Calculated properties

With r2SCAN+U+rVV10, we obtain for Fe2CuGeC2O4F12 [C2/c] a cell volume per atom of 13 Å3/atom.
Calculations on GeSb2S7 [P1] with r2SCAN+rVV10 yield a cell volume per atom of 26 Å3/atom.
Calculations on Y2Mo3N6 [Pbcn] with r²SCAN yield a cell volume per atom of 12 Å3/atom.
Calculations on Ga4Ge3 [C2/m] with r²SCAN yield a cell volume per atom of 21 Å3/atom.
With r2SCAN+U, we obtain for FeNi6O7 [P63/mmc] a cell volume per atom of 9 Å3/atom.
Calculations on Al7B16 [P6/mmm] (no spin) with r²SCAN yield a cell volume per atom of 9 Å3/atom.
Calculations on CoLi2P4O12 [Pbcn] with HSE yield a cell volume per atom of 12 Å3/atom.
With GGA-PBEsol, we obtain for MnNbSi [P-62m] a cell volume per atom of 14 Å3/atom. Experimentally, it has a volume of 14.07 Å³/atom (diffraction).
With r²SCAN, we obtain for MoNiCa2O6 [P21/c] a cell volume per atom of 11 Å3/atom.
Calculations on Cu3AsTe4 [Cm] with r2SCAN+rVV10 yield a cell volume per atom of 25 Å3/atom.
With r²SCAN, we obtain for Pt2FeSc [I4/mmm] a cell volume per atom of 16 Å3/atom.
Calculations on Sn5Co4 [P4/mmm] with r²SCAN yield a cell volume per atom of 19 Å3/atom.